Computed values

MgCdHgSnO₄ (space group Cm)
functional: HSE06
calculated electronic band gap: 0.00 eV

CrSi2 (space group Fddd), +1% biaxial strain in the (001) plane
functional: revM06
calculated electronic band gap: 2.08 eV
measured: unstrained CrSi2 (P6222): band gap 0.34 eV (300 K, bulk sample)

FeSb2 (space group I4/mcm)
functional: BLYP
calculated electronic band gap: 0.00 eV
measured: FeSb2 (Pnnm): band gap 0.03 eV (single crystal, thermally activated resistivity)

BeTe (space group F-43m), +2.25% shear strain between [110] and [001]
functional: r2SCAN+D3(BJ)-ATM
calculated electronic band gap: 2.27 eV
measured: unstrained BeTe (F-43m): band gap 2.8 eV (indirect)

Y₂Ag₅PtP₂ (yttrium silver platinum phosphide) (space group Fmm2)
functional: PBEsol
calculated electronic band gap: 0.00 eV

Mg-Ti-Ru-Ir compound MgTiRuIr (space group Imm2)
functional: HSE06
calculated electronic band gap: 0.00 eV

InAlPSb (space group R3m), -1.2% biaxial strain in the (0001) plane
functional: MN12-SX
remark: doubtful
calculated electronic band gap: 0.22 eV

TlMgGaCl₆ (thallium magnesium gallium chloride) (space group P312)
functional: HSE06
calculated electronic band gap: 4.58 eV

BBr3 (space group P63/m), at 4 GPa
functional: PBEsol+D3
calculated electronic band gap: 2.96 eV

PbCd₂ZnSe₄ (lead cadmium zinc selenide) (space group Pm), -2.4% isotropic strain within the (001) plane
functional: r2SCAN
calculated electronic band gap: 1.29 eV

Pd-Cu-Al compound Pd₄CuAl₃ (space group P4/mmm)
functional: HSE06
calculated electronic band gap: 0.00 eV

CdSn₃O₄ (cadmium tin oxide) (space group Pmm2)
functional: HSE06
calculated electronic band gap: 0.00 eV

La₃LuO₆ (lanthanum lutetium oxide) (space group P3m1)
functional: SCAN+rVV10
calculated electronic band gap: 4.20 eV

Ti₂VSi₃ (titanium vanadium silicide) (space group Amm2), -0.8% isotropic strain within the (100) plane
functional: WC
calculated electronic band gap: 0.00 eV

TeAsCl (space group P6₃mc), uniaxially strained by -1.2% along [11̄00]
functional: DD-RSH-CAM
calculated electronic band gap: 1.82 eV

XA-type Mn₂FeAl, at the lattice parameters of Mn₂FeGa
functional: rev-vdW-DF2+SOC
remark: doubtful
calculated electronic band gap: 0.00 eV

Ta-Au compound TaAu (space group P4/nmm), +2.4% axial strain along [100] at fixed cross-section
functional: HSE06
calculated electronic band gap: 0.00 eV

Ta2VN3 (space group Ima2)
functional: OFR2
calculated electronic band gap: 0.00 eV

AuRhS2 (space group R-3m)
functional: HISS
calculated electronic band gap: 2.16 eV

SrSnF₆ (strontium tin fluoride) (space group Fm3̄m)
functional: HSE12
calculated electronic band gap: 8.70 eV

Y₂AgAuS₄ (yttrium silver gold sulfide) (space group Pm)
functional: r2SCAN
calculated electronic band gap: 1.70 eV

YAuZn₂Ge (yttrium gold zinc germanide) (space group I4mm)
functional: MS2
calculated electronic band gap: 0.00 eV

BaSr₃Cl₄Br₄ (space group I4mm)
functional: DD-r2SCANH
calculated electronic band gap: 7.02 eV

WHfS₃Se (space group P3m1)
functional: LDA
calculated electronic band gap: 0.00 eV

La₂NiSb (lanthanum nickel antimonide) (space group Amm2)
functional: HSE06
calculated electronic band gap: 0.00 eV

GaAl₂P₂As (space group P3m1), P = 1.5 GPa
functional: PBE0-1/3
calculated electronic band gap: 3.25 eV

Ag2AuTlTiS4 (space group P-42m)
functional: HSE12
calculated electronic band gap: 2.39 eV

Hf₂TiSnC₄ (hafnium titanium tin carbide) (space group P3m1)
functional: B3LYP
remark: doubtful: the k-points may have missed a band edge, or a crossing of bands
calculated electronic band gap: 2.28 eV

FeN4 (space group P-1), -3% biaxial strain in the (001) plane, other dimensions held
functional: r2SCAN
calculated electronic band gap: 0.00 eV

L12 VRh₃
functional: OFR2
calculated electronic band gap: 0.00 eV

Nb-Co-Ni compound Nb₂Co₃Ni₃ (space group C222)
functional: r2SCAN+rVV10
calculated electronic band gap: 0.00 eV

CsHgInCl6 (space group P312)
functional: HSE06
calculated electronic band gap: 4.19 eV